SrAl2O4 (P21/m) by rigid-ion Morse (force field) → B0 153 GPa
Mn3Co4 (I4mm) by PET-OMat-S (machine-learned potential) → B0 124 GPa
rhombohedral Ga4CuRu3 (R-3m) by SevenNet-l3i5 (machine-learned potential) → B0 157 GPa
orthorhombic Mn3Mo (Cmcm) by MACE-MPA-0 (machine-learned potential) → B0 126 GPa
monoclinic Co2VNb3Si4 (C2) by DFT-PBEsol → B0 218 GPa
orthorhombic Ni6PdRh2Fe3 (Pmm2) by MACE-MPA-0 (machine-learned potential) → B0 198 GPa
CuCd2AlTe4 (I-42m) by DFT-PBEsol → B0 49 GPa
orthorhombic Ni4Ru2NbTa (Pmm2) by MACE-MPA-0 (machine-learned potential) → B0 240 GPa
cubic GaYO3 (Pm-3m) by BEEF-vdW → B0 182 GPa
YB6 (Pm-3m) by hybrid DFT (HSE06) → B0 181 GPa; vs experimental value: bulk modulus 165.9 GPa (cubic CaB6-type, 300 K, synchrotron X-ray diffraction in diamond anvil cell)
orthorhombic VTi3C3 (Cmcm) by MACE-MPA-0 (machine-learned potential) → B0 228 GPa
Y2S3 (P21/m), on the lattice of Bi2S3 by SOGGA → B0 22 GPa